Task: estimate the r2SCAN meta-GGA result for CdHf6N4 in Cmcm.
Answer: calculated band gap 0.00 eV

Q: What does r2SCAN meta-GGA give for La2RhAl4Ge2 in I4/mmm (remark: the magnetic order is undecided)?
A: The highest magnetic moment on any atom is 0.11 μB, the saturation magnetisation μ_0M_s is 0.04 T and the spin polarization ratio at the Fermi energy (absolute value) is 18 %.

Q: What does r2SCAN+rVV10 give for the (310) facet of Hf2Sb3Te in Pnnm?
A: The surface energy σ is 0.81 J/m².

Task: estimate the revTPSS result for Mg5Rh2 in P6_3/mmc.
Answer: ΔEf -0.28 eV/atom

Q: What does r2SCAN meta-GGA give for the (100) facet of CsHg2Bi in Pnma?
A: The E_vac − EF is 2.55 eV.

Task: estimate the the study of a defect in DD-RSH-CAM (with r2SCAN's lattice and size correction) result for interstitial C in Ca3Ta2O8 in I41/a.
Answer: DD-RSH-CAM donor ionization energy 2.64 eV and distance of the deepest charge transition level from the closer band edge, calculated with DD-RSH-CAM 3.61 eV

Q: What does r2SCAN meta-GGA give for KSi2N3 in Cmc2_1?
A: The total magnetic moment per atom is 0.00 μB per atom.

Q: What does r2SCAN+rVV10 give for Ti3NbPb2C2 in P3m1?
A: The total magnetic moment per atom is 0.00 μB per atom.

Task: estimate the HSE06 with spin-orbit coupling where it matters, at 300 K result for Ga2GeO5 in Pnnm.
Answer: conduction-band DOS effective mass from HSE06 0.32 m_0

Task: estimate the r2SCAN meta-GGA result for a V(Zn)^{×} center in Ni3Zn in Pm-3m.
Answer: change in net magnetic moment per vacancy 0.87 μB

Q: What does r2SCAN meta-GGA give for double perovskite La2NiOsO6?
A: The theoretical density is 8.36 g/cm3, the energy relative to competing phases is 48 meV per atom and the cohesive energy is 6.22 eV/atom.

Q: What does r2SCAN meta-GGA give for Zn2V2O7 in P-1?
A: The bulk modulus K is 109 GPa.
Experimentally, Zn2V2O7 (C2/c) has a bulk modulus of 58 GPa (powder, synchrotron XRD under pressure).

Q: What does r2SCAN+rVV10 give for Cu2MoBr6 in R-3?
A: The bulk modulus K is 23 GPa.

Task: estimate the HSE06 hybrid DFT result for Tl2TiGe3O9 in P6_3/m.
Answer: calculated Eg^dir 4.13 eV, calculated electronic band gap Eg with SOC included 4.02 eV, theoretical density 6.11 g/cm3 and energy relative to competing phases -2 meV per atom

Task: estimate the r2SCAN+rVV10 result for Zn3Sb2 in C2/m.
Answer: total magnetic moment per atom 0.00 μB per atom

Q: What does r2SCAN meta-GGA give for Ti2W in P-3m1?
A: The ΔEf is 0.01 eV/atom.

Q: What does r2SCAN+rVV10 give for YRh3B2 in P6/mmm?
A: The theoretical density is 8.94 g/cm3, the energy relative to competing phases is -4 meV per atom, the cohesive energy is 6.51 eV/atom and the DOS(EF) is 0.36 per eV per atom.

Task: estimate the r2SCAN+rVV10 result for the (0001) facet of HgGeTe in P3m1.
Answer: surface energy σ 0.36 J/m²

Q: What does r2SCAN meta-GGA give for the (013) facet of Zr2Co2Zn in Immm?
A: The E_vac − EF is 3.82 eV.

Task: estimate the HSE06 hybrid DFT result for CaZrO3 in R3c.
Answer: cell volume per atom 13.2 A^3/atom
Measurements on CaZrO3 (Pm-3m) find a volume of 12.99 Å³/atom (diffraction).

Q: What does HSE06 hybrid DFT give for Cu2SiTeSe2 in Imm2?
A: The calculated Eg^dir is 1.15 eV and the calculated electronic band gap Eg with SOC included is 0.89 eV.

Q: What does r2SCAN meta-GGA give for a dilute solid solution of tin in Zr7In3N2 in Cmmm?
A: The solution energy of Sn is -0.83 eV, the ΔH_sol(Sn) at saturation is 0.39 eV and the change in supercell volume due to one Sn atom is -0.1 Å^3.

Task: estimate the r2SCAN meta-GGA result for Y11Al20WO48 in F222.
Answer: ΔEf -3.47 eV/atom

Task: estimate the r2SCAN meta-GGA result for Ag2MgSiSeS3 in Cm.
Answer: ΔEf -0.72 eV/atom